Simulation summary

According to mBJ, SiSn in Imm2 ((001)-plane biaxial strain: +2.4%, cell clamped out of plane) has a theoretical lowest direct bandgap of 0.151 eV.
At the LDA level, YTeCl in P6_3mc shows a theoretical lowest direct bandgap of 1.889 eV.
At the LDA level, InGa3Te4 in P3m1 (-2% uniaxial strain along [1-100]) (remark: doubtful: the gap is so narrow that the bands may be crossed or inverted) shows a theoretical lowest direct bandgap of 0.267 eV.
According to optB88-vdW, NaLi2Sc3N3Cl3 in Cm has a theoretical lowest direct bandgap of 3.562 eV.
According to PBEsol+SOC, SrBaF4 in P4/mmm ((100) plane strained biaxially by +2%) has a theoretical lowest direct bandgap of 6.338 eV.
At the r2SCAN+D3(BJ) level, dibismuth tritelluride in R-3m shows a theoretical lowest direct bandgap of 0.459 eV. When it is measured, the smallest direct gap is 0.18 eV.
According to PBE, quartz (silicon(IV) oxide) in P3_221 has a theoretical lowest direct bandgap of 5.891 eV. In the lab, SiO2 (P42/mnm) shows an optical gap of 8.75 eV (single crystal, 290 K, optical absorption threshold).
According to revTPSS, TiMg2GeO6 in R3 has a theoretical lowest direct bandgap of 3.364 eV.
At the PBE0@PBE level, Mg3CdS4 in P-43m (-4.5% biaxial strain in the (111) plane) shows a theoretical lowest direct bandgap of 4.345 eV.
According to GW (G0W0@LDA), magnesium silicon nitride in P3m1 has a theoretical lowest direct bandgap of 2.918 eV. Measurements on MgSiN2 (Pna21) find a smallest direct gap of 6.35 eV (film, optical transmittance).
According to PBEsol, ZnMgSSe in P3m1 ((0001) plane strained biaxially by +1.5%) has a theoretical lowest direct bandgap of 1.503 eV.
According to GW (G0W0@PBE), AlSb in F-43m has a theoretical lowest direct bandgap of 2.225 eV. Measurements on it find a smallest direct gap of 2.22 eV (zincblende, 298 K, electroreflectance).
According to PBEsol, periclase (magnesium monoxide) ((001)-plane biaxial strain: +3%, cell clamped out of plane) has a theoretical lowest direct bandgap of 4.072 eV. Experimentally, unstrained MgO (magnesia, Fm-3m) has a band gap of 7.8 eV.
At the PBE0@PBE level, rock-salt NaF in Fm-3m (+2% uniaxial strain along [110], other dimensions held) shows a theoretical lowest direct bandgap of 8.886 eV. In experiments on unstrained NaF (Fm-3m), the band gap is 11.5 eV.
At the r2SCAN+rVV10 level, zincblende indium monophosphide shows a theoretical lowest direct bandgap of 1.086 eV. As measured, it has a band gap of 1.3 eV (p-type).
According to HSE06@PBE, Ba2ZnS3 in Pnma (-0.5% biaxial strain in the (001) plane) has a theoretical lowest direct bandgap of 3.003 eV. Measurements on unstrained Ba2ZnS3 (Pnma) find a band gap of 3.18 eV (powder, optical absorption spectrum).